formula, space group, case, experimental value, functional, remark, result
NaLiLa4Co2Zn2B2, "P4mm, tetragonal", -, -, r2SCAN+rVV10, -, theoretical density 5.31 g/cc; formation energy with respect to competing phases 43 meV atom⁻¹; cohesive energy (E_coh) 4.05 eV atom⁻¹; DOS(E_F) 0.73 per eV per atom
Ni3Ga4Sb, "R3m, rhombohedral", -, -, r2SCAN, -, mean atomic volume 15.1 Å3/atom
TmWN3, "C2/c, monoclinic", -, -, r2SCAN, -, theoretical density 8.82 g/cc; formation energy with respect to competing phases -104 meV atom⁻¹
SrSnTe2, "P4/mmm, tetragonal", (001) face, -, r2SCAN, -, surface energy σ 0.28 J/m2
Al8O7Cl8, "P-1, triclinic", -, -, r2SCAN+rVV10, -, mean atomic volume 15.3 Å3/atom
rutile-type ZrO2, -, -, ZrO2 (phase not stated): band gap = 5.7 eV (approximate), DD-r2SCANH with spin-orbit coupling, -, calculated band-gap energy 6.03 eV
GdSc23Te12Se24, "Pmm2, orthorhombic", -, -, HSE06, -, calculated band-gap energy 1.34 eV
CsCo43Ni2, "P-31m, trigonal", -, -, r2SCAN, -, mean atomic volume 12.1 Å3/atom
GeSi, "P2_1, monoclinic", -, -, r2SCAN, -, shear elastic modulus 63 GPa; E-modulus 151 GPa
Cs11La13N2S23, "Pm, monoclinic", -, -, HSE06, -, calculated band-gap energy 1.97 eV
2H-CrS2, -, -, -, r2SCAN+rVV10, -, largest atom-resolved magnetic moment 1.53 μB; saturation magnetization 0.00 T; energy gain of the FM state over the most stable alternative spin configuration -94 meV per magnetic atom
Na3ScF6, P21/c, -, "density = 2.87 g/cm³ (β, X-ray density, X-ray diffraction)", r2SCAN, -, theoretical density 2.96 g/cc; formation energy with respect to competing phases -19 meV atom⁻¹; cohesive energy (E_coh) 4.77 eV atom⁻¹
NaSrTeF, "P4/nmm, tetragonal", (001) face, -, "HSE06, as a correction to r2SCAN", -, HSE06 depth of the valence band maximum below the vacuum level 4.13 eV; EA (HSE06) 0.95 eV
Sc3Ir, "Pnma, orthorhombic", elements: metals, -, r2SCAN, -, lowest antisite pair formation energy 2.69 eV
LiTa3Os4, "I4/mmm, tetragonal", -, -, r2SCAN, -, magnetization M 0.00 Bohr magnetons per atom
SbAsTe3, "R3m, rhombohedral", -, -, rev-vdW-DF2, -, vacuum level difference across the freestanding monolayer 0.11 eV
beta-MnS, "F-43m, cubic", -, volume = 21.95 Å³/atom (diffraction), r2SCAN, -, mean atomic volume 21.3 Å3/atom
Ti2P3, "P6_3/mmc, hexagonal", -, -, r2SCAN, -, mean atomic volume 17.3 Å3/atom
TaNb2Re3, "Cmmm, orthorhombic", (311) face, -, r2SCAN, -, work function Φ 4.69 eV
Rb2VSe3, "C2/m, monoclinic", (110) face, -, r2SCAN+rVV10, perhaps lowered by a distortion, surface energy σ 0.26 J/m2
MgTi2N3, "C2/m, monoclinic", -, -, r2SCAN, -, theoretical density 4.68 g/cc; formation energy with respect to competing phases -1 meV atom⁻¹; cohesive energy (E_coh) 5.94 eV atom⁻¹; DOS(E_F) 0.29 per eV per atom
Ca2Sc3RuSn2, P4/mmm, -, -, r2SCAN, -, shear elastic modulus 37 GPa; E-modulus 91 GPa
Zr2Nb3AlGeSi2, "Pnma, orthorhombic", -, -, r2SCAN, -, shear elastic modulus 104 GPa; E-modulus 258 GPa
Ti4PbC3, "P6_3/mmc, hexagonal", -, -, r2SCAN, -, formation energy per atom -0.85 eV atom⁻¹